Fe3C, thin (100)-oriented layer, ≈8 Å thick, Fe → Ru substitution at the outermost Fe sites / r2SCAN / work function 4.2 eV
monoclinic MoReS2Te2 [Cm, no. 8], freestanding sheet, thickness of 2 layers / PBE+rVV10L (remark: doubtful) / work function 3.9 eV
MnNbAs2, thin (10-10)-oriented layer, slab thickness of about 9 Å / PBEsol / work function 4.8 eV
orthorhombic TiNiSi(100) [Pnma, no. 62], 12.2-Å-thick slab / PBE / work function 4.7 eV
3R-NbSe2 [R3m, no. 160], freestanding sheet, thickness of 3 layers / PBEsol (remark: doubtful: the result may have an error that comes from the set-up or the analysis) / work function 5.6 eV; vs expt.: NbSe2 (P63/mmc): work function = 5.9 eV
Janus PtSSe, freestanding sheet, thickness of 4 layers / LDA (remark: doubtful) / work function 5.8 eV
rhombohedral Al2CS(11-20) [R-3m, no. 166], 8.0-Å-thick slab / PBEsol / work function 4.8 eV
cubic ScTaRu2(110) [Fm-3m, no. 225], 8.9-Å-thick slab / LDA / work function 4.1 eV
monoclinic TiMo(110) [C2/m, no. 12], 3.9-Å-thick slab / LDA / work function 3.9 eV
orthorhombic TaW(010) [Cmmm, no. 65], 11.5-Å-thick slab / PBE / work function 4.8 eV
trigonal Si2CGe(11-20) [P3m1, no. 156], 5.1-Å-thick slab / LDA / work function 5.2 eV
fcc Co(001), 7.0-Å-thick slab / PBE / work function 4.6 eV; vs expt.: Co (fcc, Fm-3m): work function = 5 eV
FeCoO4, freestanding sheet / LDA / work function 7.7 eV
orthorhombic FePCl(100) [Pmn2_1, no. 31], 5.0-Å-thick slab / PBE (remark: doubtful) / work function 5.2 eV
NiPd, thin (110)-oriented layer, ~8 Å slab cut parallel to the {100} planes of the cubic parent structure / PBE / work function 4.7 eV
trigonal ScGe2SbSe5 [P3m1, no. 156], freestanding sheet, thickness of 2 layers / rev-vdW-DF2 (remark: doubtful) / work function 4.2 eV